Simulation summary

| Compound | Space group | Case | Functional | Remark | Result | experiment |
|---|---|---|---|---|---|---|
| orthorhombic Be2ZnF6 | C222 | - | r2SCAN | doubtful: the cell and its end members may not have kept one structure | mixing energy relative to BeF2 and ZnF2 in the P6222 structure -0.278 meV atom⁻¹ | - |
| monoclinic Ga3AlAs4 (010) surface | Cm | 4.1 Å thick | PBEsol | - | VBM depth below vacuum 5.61 eV | - |
| rhombohedral InGaPSb (11-20) surface | R3m | 6.4 Å thick | PBE | - | VBM depth below vacuum 4.88 eV | - |
| hexagonal In2TeSe | P63mc | 2D form, layer count 1 | SevenNet-l3i5+D3(BJ) (machine-learned potential) | - | cleavage energy Ecl 0.26 J m⁻² | - |
| rhombohedral GeBi2Te4 | R3m | - | PET-OMat-S (machine-learned potential) | doubtful: it includes the strain energy of another functional's geometry | ΔHf -0.17 eV/atom | GeBi2Te4 (R-3m): formation enthalpy = -149.8 kJ/mol (298 K, EMF) |
| rhombohedral TiNbCN | R3m | neutral point defect Nb_Ti, 28-site supercell, all Δμ = 0 relative to the elemental phases | PET-MAD-S 1.6 (machine-learned potential) | - | ΔEf 1.16 eV | - |
| aluminum nitride | - | point defect C_N, biaxial ε∥ = -0.5% on (0001), 25% C | PBEsol | doubtful | total spin magnetic moment of the cell 0.210 μ_B; maximum site-projected spin moment 0.099 μ_B | - |
| C15b ZrNi5 | - | - | LDA | doubtful | density of states within about 0.4 eV of the Fermi energy 1.163 states/eV per atom; spin polarization near the Fermi level -18.18 % | - |
| melonite (nickel ditelluride) | - | (10-10) facet, 6.7 Å thick | PBE | - | calculated energy band gap 0.00 eV | bulk NiTe2 (P-3m1): band gap = 0 eV (a metal, no gap) |
| tetragonal CdSc2S4 | I-4 | point defect Zn_Sc (site 2 of 2), sublattice concentration 1/10 | PBE | - | lattice parameter a 5.763 Å; length of lattice vector c 11.47 Å; mean distance between the dopant and its 4 nearest neighbours 2.364 Å; volume change per atom -1.089 % | - |
| Zn2STe | R3m | - | PBE0@PBE | - | calculated energy band gap 1.90 eV | ZnS0.5Te0.5 (alloy): band gap = 2.36 eV |
| tetragonal Ti2CN | P4/mmm | point defect Sn_Ti (next to 2 C and 4 N), sublattice concentration 1/16 | PBE | - | density of states within about 0.4 eV of the Fermi energy 0.298 states/eV per atom | - |
| stishovite (silica) | - | (100) facet, 4.2 Å thick | PBE | - | calculated energy band gap 4.71 eV | bulk SiO2 (P42/mnm): optical gap = 8.75 eV (single crystal, 290 K, optical absorption threshold) |
| monoclinic In3GaAlPAs4 | Cm | - | PET-OMat-S (machine-learned potential) | - | polycrystalline longitudinal elastic wave velocity vl 4.454 km/s; transverse sound velocity vt of the polycrystalline aggregate 2.511 km/s; Debye temperature from elastic wave velocities 279.2 K | - |
| monoclinic Hf3ZrTi2N6 (100) surface | C2/m | 4.7 Å thick | r2SCAN | - | density of states within about 0.2 eV of the Fermi energy 0.596 states/eV per atom | - |
| orthorhombic indium(I) iodide (010) surface | Cmcm | 18.6 Å thick | PBEsol | - | surface energy σ 0.14 J m⁻² | - |
| AuIn4 | Ccce | (110) surface, 8.6 Å film | PBEsol | - | WF 3.83 eV | - |
| rhombohedral ScGaN2 | R-3m | - | HSE06 | - | calculated widest band gap in the vicinity of the Fermi level 2.668 eV; calculated energy separation between the highest filled and lowest empty states 2.668 eV | - |
| Cd2VAsO7 | Cm | neutral H interstitial, 33-atom cell | LDA | - | largest displacement of a host atom 0.299 Å | - |
| monoclinic VSn2S2Se4 | C2/m | 2D form, layer count 1 | MS2 | - | WF 5.78 eV | - |
| tetragonal AgCuIn4 (100) surface | I422 | 10.3 Å thick | PBE | - | surface energy σ 0.51 J m⁻² | - |
| tetragonal MnFeCo2 (110) surface | P4mm | 6.9 Å thick | r2SCAN | - | net magnetic moment μ 2.52 μ_B/atom | - |
| GaAlSb2 | R3m | Ge substituting for Ga, 1 in 7 | PBE | - | lattice parameter a 4.415 Å; length of lattice vector c 21.62 Å; mean distance between the dopant and its 4 nearest neighbours 2.752 Å; volume change per atom 0.917 % | - |
| cubic ZnCdMn4S8 | F-43m | - | SevenNet-l3i5 (machine-learned potential) | doubtful: the cell and its end members may not have kept one structure | mixing energy relative to ZnMn2S4 and CdMn2S4 in the Fd-3m structure 11.25 meV atom⁻¹ | - |
| hexagonal HfNb2Mo3N6 | P-6m2 | point defect C_N (site 1 of 3), 4.17% C doping | r2SCAN | - | density of states within about 0.4 eV of the Fermi energy 0.404 states/eV per atom | - |
| monoclinic In2GaAlN4 | Cm | - | r2SCAN | - | calculated widest band gap in the vicinity of the Fermi level 1.111 eV; calculated energy separation between the highest filled and lowest empty states 1.111 eV | - |
| cubic Ni3RuSi8 | Pm-3m | - | RPBE | doubtful | density of states within about 0.4 eV of the Fermi energy 0.245 states/eV per atom | - |
| aluminum arsenide | - | - | r²SCAN0 | - | calculated widest band gap in the vicinity of the Fermi level 3.150 eV; calculated energy separation between the highest filled and lowest empty states 3.150 eV | band gap = 2.17 eV (300 K, indirect) |
| monoclinic lithium hafnate | C2/c | - | MACE-MPA-0 (machine-learned potential) | - | ΔHf -2.96 eV/atom | formation enthalpy = -1774 kJ/mol (monoclinic, 298 K) |
| LiSrSb | Pnma | Si substituting for Sb, 1 in 8 | PET-OMat-S (machine-learned potential) | - | energy of substitution 2.14 eV | - |
| rhombohedral YAgF4 (11-20) surface | R-3m | 6.0 Å thick | LDA | - | E_vac − E_CBM 4.44 eV | - |
| tetragonal Ga4P2AsSb | I-4 | neutral point defect Sb_P (site 2 of 2), 32-site supercell, all Δμ = 0 relative to the elemental phases | MACE-MPA-0 (machine-learned potential) | - | ΔEf 0.87 eV | - |